Computed values

[PBE+D3(BJ)] ordered SnS1.5Se0.5 [Cm], 2D slab, 2 layers (remark: doubtful): IP = 6.1 eV
[MS2] MgTe [Cmc21], Bi at the Te position (BiTe), under +1.5% of biaxial strain in the (10-10) plane, 1 in 16: cell spin magnetic moment = 1 μ_B, largest local spin magnetic moment μ_spin = 0.417 μ_B
[MACE-MPA-0 (machine-learned potential)] hcp Al(10-10) [P63/mmc], 7.4 Å film: surface energy γ = 0.8 J m⁻²; vs experiment: Al (Fm-3m): mean surface energy = 0.98 J/m² (crystal-vapor)
[PET-OMAD-S+D3(BJ) (machine-learned potential)] AgGaTe2 [I-42d]: ΔH_f = -0.1 eV per atom; vs experiment: formation enthalpy = -0.3099 eV/atom (298 K, EMF)
[LDA] GaAl5N6 [Cm], neutral Ga interstitial, 36-atom cell (remark: doubtful): cell spin magnetic moment = 0.408 μ_B, largest local spin magnetic moment μ_spin = 0.077 μ_B
[PBEsol] In2Al3As2P3 [Cm]: directionally averaged hole effective mass (harmonic mean) = 0.381 m0, enthalpy of mixing ΔH_mix from the Imm2 end members In2Al3P5 and In2Al3As5 = 2.975 meV per atom
[SevenNet-l3i5 (machine-learned potential)] kesterite-type Cu2ZnSnS4, neutral Zn vacancy defect (VZn), 32-atom cell, from the pure elements: defect formation energy = 2.1 eV
[PBE] NbW2(010) [Fmmm], 11.4 Å film: ⟨d_NN⟩ = 2.740 Å, vertical distance between the film's topmost and bottommost nuclei = 9.177 Å, shortest interatomic contact = 2.705 Å
[GFN1-xTB (tight binding)] ordered Si0.5Ge0.5 [R3m], neutral Ge vacancy defect (VGe) (next to 4 Si), 32-atom cell: computed energy gap between occupied and unoccupied states = 0.000 eV
[PBE] ordered Nb0.5Ta0.5C [P4/mmm]: density of states within about 0.2 eV of the Fermi energy = 0.337 states/eV per atom, average band velocity magnitude at E_F = 8.670 10⁵ m/s
[WC] w-BN(11-20), 11.5 Å film: IP = 6.8 eV
[PBE+D3(BJ)] MoSeTe [Pm], 2D slab, 1 layer: energy of cleavage = 0.6 J m⁻²
[PET-OMat-S (machine-learned potential)] ordered TiS0.25Se1.75 [Pm], P at the Se position (PSe) (site 7 of 7), 1 in 28 (remark: doubtful: it includes the strain energy of another functional's geometry): substitutional energy = 0.7 eV
[PBE] NaCl(110), 10.1 Å film: electron affinity = 2.0 eV; vs experiment: NaCl (Fm-3m): electron affinity = 0.8 eV (published photoelectric threshold minus luminescence-excitation gap)
[RPBE+D3] InGaNSb(11-20) [P3m1], 5.8 Å film: electron affinity = 4.3 eV
[PBE] Mg2GeSiO6 [R3], neutral Ge self-interstitial (Ge_i), 40-atom cell, from the pure elements: defect formation energy = 7.8 eV
[PBEsol] ordered Hf0.6Zr0.4N [C2/m], neutral N vacancy defect (VN) (site 3 of 3), 30-atom cell, from the pure elements (remark: doubtful): defect formation energy = 3.7 eV
[LDA] ScCu2GaO4(11-20) [P-3m1], 6.2 Å film: IP = 4.9 eV
[LDA] LiBiO3(11-20) [R-3c], 10.9 Å film: computed energy gap = 0.0 eV; vs experiment: bulk LiBiO3 (Pccn): optical gap = 1.63 eV (diffuse reflectance)
[PBEsol] HfMoP [P-62m]: lattice parameter a = 6.858 Å, unit cell dimension c = 3.378 Å, ρ = 11.06 g/cm³, ⟨d_NN⟩ = 2.550 Å, shortest interatomic contact = 2.422 Å
[PBE] Ta3TiC4 [Pm-3m], Nb at the Ti position (NbTi), 1 in 4: substitutional energy = 0.8 eV
[PBE+D4] ordered As2S1.5Se1.5 [Cm], 2D slab, 2 layers: computed energy gap = 0.8 eV; vs experiment: bulk As2S1.5Se1.5 (amorphous): optical gap = 2.0 eV
[HSE06] InSbSe3 [R3m], sheet, 2 layers (remark: doubtful): IP = 5.1 eV
[optB86b-vdW] HfZr2N3(001) [Immm], 4.8 Å film: density of states within about 0.2 eV of the Fermi energy = 0.635 states/eV per atom
[PBE] Ba2TiSnO6 [Fm-3m], In at the Sn position (InSn), 1 in 4: substitutional energy = 1.8 eV
[PBE+D3] stage-1 LiC6 (remark: doubtful: it includes the strain energy of another functional's geometry): ΔH_f = -0.1 eV per atom
[r2SCAN] alpha-KHF2(100) [I4/mcm], 8.4 Å film: surface energy γ = 0.3 J m⁻²
[MACE-MPA-0 (machine-learned potential)] AgGaO2 [P3m1]: lowest zone-center optical phonon frequency (negative if imaginary) = 13.58 cm-1
[PBEsol] YF3(10-10) [P-3m1], 6.8 Å film: computed energy gap = 7.1 eV
[r2SCAN] Ge3Sn [C2/m]: density of states within about 0.2 eV of the Fermi energy = 0.052 states/eV per atom
[PBE0] ScGaAl2N4 [P3m1], neutral N vacancy defect (VN) (next to 3 Ga and 1 Sc), 32-atom cell (remark: doubtful): cell spin magnetic moment = 0.500 μ_B, largest local spin magnetic moment μ_spin = 0.059 μ_B
[PBE] NbFeB [P31m], neutral B vacancy defect (VB) (6-fold site), 27-atom cell (remark: doubtful): cell spin magnetic moment = 2.661 μ_B